crystal, symmetry, system, functional, remark, result, measured
Ga2AlN3, Pm, "neutral N vacancy (site 3 of 6), 24-atom cell", DFT-r2SCAN, -, calculated largest gap near EF 1.828 eV; calculated energy of the lowest unoccupied state relative to the highest occupied state 0.000 eV, "Ga2AlN3 (alloy, P63mc): band gap 4.09 eV (film, photoluminescence peak)"
ZrVO4, P2/c, "neutral H_i defect, 24-atom supercell", PBE0, doubtful, calculated largest gap near EF 2.523 eV, -
ScInGaN3, Cm, "Hf_Sc defect (site 1 of 2), substituted fraction x = 1/6", DFT-HSE06, -, calculated largest gap near EF 2.205 eV; calculated energy of the lowest unoccupied state relative to the highest occupied state 0.000 eV, -
UCu2P2O10, C2/m, "neutral P_Cu defect, 30-atom supercell", HISS, doubtful, calculated largest gap near EF 0.934 eV, -
Na4TlI5, Immm, -, DFT-HSE06, -, calculated largest gap near EF 3.832 eV; calculated energy of the lowest unoccupied state relative to the highest occupied state 3.832 eV, -
Ba7F12Cl2, P-6, "neutral V_F defect (next to 4 Ba and 5 F), 42-atom supercell", r2SCAN+D3(BJ)-ATM, -, calculated largest gap near EF 5.099 eV; calculated energy of the lowest unoccupied state relative to the highest occupied state 1.019 eV, -
anatase TiO2, I41/amd, "Ge substituting for Ti, 1 in 18", DFT-HSE06, -, calculated largest gap near EF 3.812 eV; calculated energy of the lowest unoccupied state relative to the highest occupied state 3.812 eV, "undoped TiO2 (anatase, I41/amd): band gap 3.2 eV (bulk)"
ZrSn4S2Se8, P3m1, "neutral Se vacancy (site 5 of 8), 45-atom cell", HSE06+D3(BJ), -, calculated largest gap near EF 0.859 eV; calculated energy of the lowest unoccupied state relative to the highest occupied state 0.859 eV, -